Calculated properties

## Sr3SiO (space group #74), +1% (100) biaxial strain
DFT-r2SCAN results
volume: 26.1 Å³/atom
expt.: unstrained Sr3SiO (Pnma): volume 25.54 Å³/atom (diffraction)